According to DFT (r2SCAN), Zn3SeTe2 (space group P3m1) has an atomic volume of 27 A^3/atom. At the MS2 level, GePb5 (space group I-4m2, #119) (at 1 GPa) shows a N(E) within ~0.2 eV of EF of 0.259 states/eV per atom. According to DFT (PBE), magnesium aluminate (space group Imma, #74) (+1.2% biaxial strain in the (010) plane) (remark: without LO-TO splitting) has a highest Γ-point phonon frequency of 723 cm^-1. As measured, unstrained MgAl2O4 (cubic spinel, Fd-3m) has a highest zone-centre phonon of 768 cm⁻¹ (single crystal, confocal Raman). According to DFT (PBEsol), a free-standing 2D crystal of Ga3Se2S has an electron affinity of 4.0 eV. At the PBE+D3 level, In4Al2Sb3As3 (space group Pmm2, #25) shows a calculated band gap Eg of 0.0 eV. At the HSE06@PBE level, ordered Al0.5Ga0.5P0.75As0.25 (space group Pm, #6) (at 1.5 GPa) shows a calculated minimum direct band gap of 2.137 eV. At the GFN1-xTB (tight binding) level, In5AlP6 (space group P-4m2, #115) shows a lowest zone-centre optic mode frequency (negative when imaginary) of 43.18 cm^-1. According to PBE+U, KCoMnO4 (space group Pmmn, #59) has a net spin moment of 0.4 Bohr magnetons per atom. According to DFT (PBEsol), SnGeSi2O8 (space group Cmm2) (-2% biaxial strain in the (001) plane) has a calculated band gap Eg of 2.6 eV. According to PBE+U, delafossite ScCuO2 (space group R-3m, #166) (+0.75% shear strain between [11-20] and [1-100]) has a strain energy of 0.160 meV per atom and a tangential stress of 0.528 GPa. At the DFT (PBEsol) level, niobium phosphide (space group I4_1md, #109) (+1.5% uniaxial strain along [001]) shows a lowest zone-centre optic mode frequency (negative when imaginary) of 183.1 cm^-1. According to optB88-vdW, MnFe3 (space group P4/mmm) (+1% biaxial strain in the (100) plane) has a net spin moment of 1.8 Bohr magnetons per atom. According to DFT (PBEsol), VPbS2 (space group P6_3/mmc, #194) (-2% biaxial strain in the (11-20) plane) has a calculated band gap Eg of 0.0 eV. At the PET-OMat-S (machine-learned potential) level, ordered NiGe0.5Si0.5 (space group Pmm2, #25) shows an atomic volume of 12 A^3/atom. According to DFT (PBEsol), ZrMoCN (space group P-3m1, #164) (+1.5% biaxial strain in the (0001) plane) has an atomic volume of 12 A^3/atom. According to DFT (PBEsol), SrLi2Ga (space group R-3m, #166) has a N(E) within ~0.2 eV of EF of 0.588 states/eV per atom and an average Fermi velocity of 4.057 10⁵ m/s. At the LAK level, AlB7P8 (space group Imm2, #44) shows a calculated minimum direct band gap of 0.797 eV. At the DFT (PBE) level, SnSeN2S (space group I-4m2) shows an atomic volume of 16 A^3/atom. According to DFT (PBEsol), In2S2Se (space group Cc) (-1.5% biaxial strain in the (001) plane) has an atomic volume of 23 A^3/atom. According to MACE-MPA-0 (machine-learned potential), Mg3HgZn2O6 (space group P3m1) has a Voigt–Reuss–Hill shear modulus of 30.80 GPa, a modulus of elasticity (Hill average) of 84.43 GPa, an elastic stiffness c11 of 159.7 GPa, an elastic stiffness c12 of 88.08 GPa, an elastic stiffness c13 of 78.09 GPa and an elastic stiffness c33 of 173.1 GPa. According to DFT (PBE), ZrCd2 (space group I4/mmm, #139) has a N(E) within ~0.2 eV of EF of 0.643 states/eV per atom and an average Fermi velocity of 5.362 10⁵ m/s. According to WC, Mo6PbSe4S4 (space group P-1, #2) (+1% biaxial strain in the (001) plane, other dimensions held) (remark: doubtful: the average over energy may be far from the value at the Fermi level itself, and can even change the other way) has a N(E) within ~0.4 eV of EF of 0.452 states/eV per atom. According to PBE0, ordered W0.25Mo0.75O3 (space group Pm, #6) (+1% biaxial strain in the (001) plane) has a calculated minimum direct band gap of 4.490 eV. At the SevenNet-l3i5 (machine-learned potential) level, Ag3Cu3Al2 (space group R-3m, #166) shows an elastic stiffness c11 of 152.2 GPa, an elastic stiffness c12 of 99.20 GPa, an elastic stiffness c13 of 85.81 GPa, an elastic stiffness c33 of 110.3 GPa and an elastic stiffness c44 of 0.61 GPa.